compound  symmetry  case  experimental value  functional  remark  result
La3YAu4Pb4  C2/m  -  -  DFT-r2SCAN  -  density 10.89 g/cm³; mean distance to the nearest neighbour 2.951 Å; lattice constant a 18.04 Å; lattice constant b 4.774 Å; lattice constant c 8.429 Å; β of the conventional cell 116.9 °
AgCu4AuSn2  Pmm2  -  -  DFT-r2SCAN  -  density 10.52 g/cm³; mean distance to the nearest neighbour 2.709 Å; lattice constant a 4.411 Å; lattice constant b 5.863 Å; lattice constant c 4.861 Å; mean distance from the Au site to its 12 nearest neighbours 2.829 Å
CrAg5P  P4/mmm  -  -  DFT-PBEsol  not the ground state  density 8.616 g/cm³; mean distance to the nearest neighbour 2.648 Å; lattice constant a 4.190 Å; lattice constant c 6.832 Å; mean distance from the Ag site to its first shell of neighbours 2.759 Å
CsZnIrCl6  P312  -  -  DFT-PBEsol  -  density 3.838 g/cm³; mean distance to the nearest neighbour 2.467 Å; lattice constant a 6.232 Å; lattice constant c 7.758 Å; mean distance from the Zn site to its 6 nearest neighbours 2.454 Å
TiTa4Mo  F-43m  -  -  DFT-r2SCAN  -  density 13.15 g/cm³; mean distance to the nearest neighbour 2.838 Å; lattice constant a 7.597 Å; mean distance from the Ta site to its 6 nearest neighbours 2.686 Å
tetragonal Mn3Ga  -  -  density 7184 kg/m³, or 7.184 g/cm³ (tetragonal, 300 K, from X-ray cell), a = 3.909, c = 7.098 Å (300 K, powder XRD)  DFT-r2SCAN  not the ground state  density 7.559 g/cm³; mean distance to the nearest neighbour 2.593 Å; lattice constant a 3.851 Å; lattice constant c 6.950 Å; shortest distance from Ga to another atom 2.593 Å
Au2Ag6Bi  Immm  external pressure of 6 GPa  -  DFT-r2SCAN  -  density 12.94 g/cm³; mean distance to the nearest neighbour 2.819 Å; shortest distance from Bi to its first shell of neighbours 2.980 Å; change in volume -5.234 %
In2Al4As5Sb  P3m1  -  -  DFT-r2SCAN  -  density 4.484 g/cm³; mean distance to the nearest neighbour 2.505 Å; lattice constant a 4.173 Å; lattice constant c 20.48 Å; mean distance from the As site to its 4 nearest neighbours 2.538 Å
K2TeCl4Br2  I4/mmm  -  -  DFT-HSE06  -  density 2.899 g/cm³; mean distance to the nearest neighbour 2.826 Å; lattice constant a 7.377 Å; lattice constant c 10.68 Å; mean distance from the K site to its 12 nearest neighbours 3.719 Å
Zn4HgSeTe4  I4mm  -  -  DFT-r2SCAN  -  density 6.903 g/cm³; mean distance to the nearest neighbour 2.646 Å; lattice constant a 3.884 Å; lattice constant c 33.54 Å; mean distance from the Zn site to its 6 nearest neighbours 2.948 Å
C4HP5  P21/c  -  -  r2SCAN+D3(BJ)  -  density 1.903 g/cm³; mean distance to the nearest neighbour 1.515 Å; lattice constant a 7.955 Å; lattice constant b 9.657 Å; lattice constant c 9.265 Å; β of the conventional cell 90.30 °
Sn4Zn4SeSTe6  P-1  -  -  DFT-r2SCAN  -  density 6.193 g/cm³; mean distance to the nearest neighbour 2.764 Å; lattice constant a 7.381 Å; lattice constant b 8.206 Å; lattice constant c 8.491 Å; mean distance from the Zn site to its 6 nearest neighbours 2.969 Å
TiCo2Ni  I-4m2  -  -  DFT-r2SCAN  doubtful  density 7.963 g/cm³; mean distance to the nearest neighbour 2.535 Å; lattice constant a 3.643 Å; lattice constant c 7.053 Å; mean distance from the Ti site to its 12 nearest neighbours 2.549 Å
IrSn2  I4/mcm  -  -  DFT-r2SCAN  -  density 11.94 g/cm³; mean distance to the nearest neighbour 2.818 Å; lattice constant a 6.453 Å; lattice constant c 5.741 Å; mean distance from the Ir site to its 10 nearest neighbours 2.829 Å
Ni3Sb  I4/mmm  -  -  DFT-PBEsol  -  density 9.952 g/cm³; mean distance to the nearest neighbour 2.589 Å; lattice constant a 3.710 Å; lattice constant c 7.222 Å; mean distance from the Sb site to its 12 nearest neighbours 2.600 Å
CaCuOSe  P4/nmm  -  -  DFT-r2SCAN  -  density 4.130 g/cm³; mean distance to the nearest neighbour 2.323 Å; lattice constant a 3.792 Å; lattice constant c 11.11 Å; mean distance from the Se site to its 5 nearest neighbours 2.656 Å
TaRh2B4  Immm  -  -  DFT-r2SCAN  -  density 10.78 g/cm³; mean distance to the nearest neighbour 2.021 Å; lattice constant a 3.131 Å; lattice constant b 3.275 Å; lattice constant c 12.91 Å; mean distance from the Rh site to its 7 nearest neighbours 2.269 Å
Cd2BiSbO6  R-3  -  -  DFT-r2SCAN  -  density 7.567 g/cm³; mean distance to the nearest neighbour 2.082 Å; lattice constant a 5.626 Å; lattice constant c 15.65 Å; mean distance from the Cd site to its 3 nearest neighbours 2.210 Å
K2PtCl6  P4/mnc  -  K2PtCl6 (cubic, Fm-3m): density 3.499 g/cm³ (297 K)  DFT-PBEsol  -  density 3.516 g/cm³; mean distance to the nearest neighbour 2.534 Å; lattice constant a 6.826 Å; lattice constant c 9.852 Å; mean distance from the Cl site to its first shell of neighbours 2.317 Å
ZrCo2Al  Fm-3m  -  a = 6.081 Å (L2_1 (Heusler))  DFT-PBEsol  -  density 7.276 g/cm³; mean distance to the nearest neighbour 2.596 Å; lattice constant a 5.995 Å; mean distance from the Al site to its 8 nearest neighbours 2.596 Å
CuGaOTe  P4/nmm  -  -  DFT-r2SCAN  -  density 6.856 g/cm³; mean distance to the nearest neighbour 2.321 Å; lattice constant a 3.686 Å; lattice constant c 9.872 Å; mean distance from the Ga site to its 4 nearest neighbours 2.036 Å
PbCd2ZnSe4  P1  P1 order with 54% unlike pairs  -  DFT-HSE06  -  density 6.023 g/cm³; mean distance to the nearest neighbour 2.590 Å; lattice constant a 7.337 Å; lattice constant b 8.421 Å; lattice constant c 8.579 Å
In4AlSb5  Cm  -  -  DFT-HSE06  -  density 5.381 g/cm³; mean distance to the nearest neighbour 2.768 Å; lattice constant a 15.16 Å; lattice constant b 4.575 Å; lattice constant c 11.20 Å; β of the conventional cell 119.5 °
LaAu3Al2  P6/mmm  -  -  DFT-r2SCAN  -  density 10.84 g/cm³; mean distance to the nearest neighbour 2.765 Å; lattice constant a 5.828 Å; lattice constant c 4.083 Å; mean distance from the Au site to its 8 nearest neighbours 2.780 Å
ordered Al0.75Ga0.25  Pm-3m  -  -  DFT-r2SCAN  -  density 3.877 g/cm³; mean distance to the nearest neighbour 2.836 Å; lattice constant a 4.011 Å; mean distance from the Al site to its 12 nearest neighbours 2.836 Å
CsLiSe  Cmcm  -  -  DFT-PBEsol  -  density 3.225 g/cm³; mean distance to the nearest neighbour 2.749 Å; lattice constant a 5.204 Å; lattice constant b 16.24 Å; lattice constant c 5.332 Å; mean distance from the Li site to its 4 nearest neighbours 2.510 Å
Au5AsS4  P-1  -  -  DFT-PBEsol  -  density 10.20 g/cm³; mean distance to the nearest neighbour 2.338 Å; lattice constant a 3.666 Å; lattice constant b 7.365 Å; lattice constant c 7.637 Å; mean distance from the As site to its 6 nearest neighbours 2.570 Å
Zr4WMn5  P4/mmm  -  -  DFT-PBEsol  -  density 9.128 g/cm³; mean distance to the nearest neighbour 2.666 Å; lattice constant a 3.089 Å; lattice constant c 15.70 Å; mean distance from the Zr site to its 8 nearest neighbours 2.715 Å
Ti3In  P4/mmm  -  -  DFT-r2SCAN  -  density 5.914 g/cm³; mean distance to the nearest neighbour 2.835 Å; lattice constant a 3.270 Å; lattice constant c 6.786 Å; mean distance from the Ti site to its first shell of neighbours 2.953 Å
Cd2SnMg2Se5  I4mm  -  -  DFT-r2SCAN  -  density 5.679 g/cm³; mean distance to the nearest neighbour 2.779 Å; lattice constant a 4.020 Å; lattice constant c 28.48 Å; mean distance from the Cd site to its 6 nearest neighbours 2.851 Å
TiBi  Pm-3m  -  -  DFT-r2SCAN  -  density 9.860 g/cm³; mean distance to the nearest neighbour 3.040 Å; lattice constant a 3.510 Å; mean distance from the Ti site to its 8 nearest neighbours 3.040 Å
K2NaHfOF5  I4mm  -  -  DFT-HSE06  -  density 4.061 g/cm³; mean distance to the nearest neighbour 2.212 Å; lattice constant a 6.042 Å; lattice constant c 8.751 Å; mean distance from the Hf site to its first shell of neighbours 1.853 Å